When TaRb₃S₄ in I4̄3m is calculated with HSE, the computed Eg (direct) is 3.57 eV.
When HfNaCsCl₆ in F4̄3m is calculated with HSE, the computed VBM–CBM gap is 5.40 eV.
When defect chalcopyrite Ga₂CdTe₄ is calculated with r²SCAN, the net spin moment is 0.00 μB/atom.
When NaAuCl2 in C2/m is calculated with HSE06+D3, the E_form is -1.11 eV atom⁻¹.
When ZrSrRaO₄ in C2/m is calculated with r²SCAN, the net spin moment is 0.00 μB/atom.
We ran r²SCAN on Li3BAs2Se8 in P-4 and found that its E_form is -0.48 eV atom⁻¹.
We ran HSE on PbBiO2F in P-1 and found that its computed VBM–CBM gap is 3.20 eV.
We ran GGA-PBE on AlKSe₂ in I4/mcm and found that its bulk modulus B0 is 23 GPa.
When TaSmO₄ in I4₁/amd is calculated with GGA-PBE, the E_form is -3.14 eV atom⁻¹.
We ran r²SCAN on Pd₂HgTe₃ in P3̄m1 and found that its E_form is -0.34 eV atom⁻¹.
When NiHPO4·H2O in Cmc21 is calculated with r²SCAN+U, the maximum on-site magnetic moment is 1.72 μ_B, the magnetisation μ0M is 0.00 T and the ferromagnetic stabilization energy relative to the lowest competing magnetic order is -4 meV per magnetic atom.
Measurements on BaYCuTe3 (Cmcm) find a volume of 30.44 Å³/atom (diffraction). When BaYCuTe3 in Cmcm is calculated with HSEsol, the cell volume per atom is 30.3 A^3/atom.
When In₄Pt₄Y₃ in Immm is calculated with GGA-PBE, the computed VBM–CBM gap is 0.00 eV.
When TlAlSe2 in I4/mcm is calculated with HSE, the computed Eg (direct) is 1.13 eV, the theoretical density is 6.03 g cm⁻³ and the E_hull (compound itself excluded from the hull) is 17 meV per atom.
We ran HSE on ReHgCl₆ in P3̄1c and found that its computed VBM–CBM gap is 2.52 eV.
We ran r²SCAN on Hf₂N₂Te in I4/mmm and found that its E_form is -1.54 eV atom⁻¹.